formula, symmetry, system, method, computed minimum direct band gap [eV], experimental value
AgCuHgSiS4, I-4, -, hybrid DFT (HSE06), 1.571, -
PbZn3S4, R3m, on the lattice of PbZn3Se4, DFT-LDA, 1.037, -
tantalum oxide Ta2O5, C2/m, "+2.4% strain along the [001] axis, no transverse cell relaxation", evGW@r2SCAN, 6.210, "unstrained Ta2O5 (Amm2): band gap = 4.0 eV (powder, diffuse reflectance)"
CuIn5Se6S2, R3m, cell parameters taken from Sc5CuSe6S2, hybrid DFT (HSE06), 0.792, -
CI2OS, P21/c, -, vdW-DF2, 1.321, -
C14H18Br2At2N2, P-1, at p = 1.5 GPa, hybrid DFT (HSE06), 3.448, -
ZnSrSi2O6, R-3, -, DFT (PBEsol), 3.997, -
CS2, Cmce, at p = 3 GPa, DD-r2SCANH, 3.912, -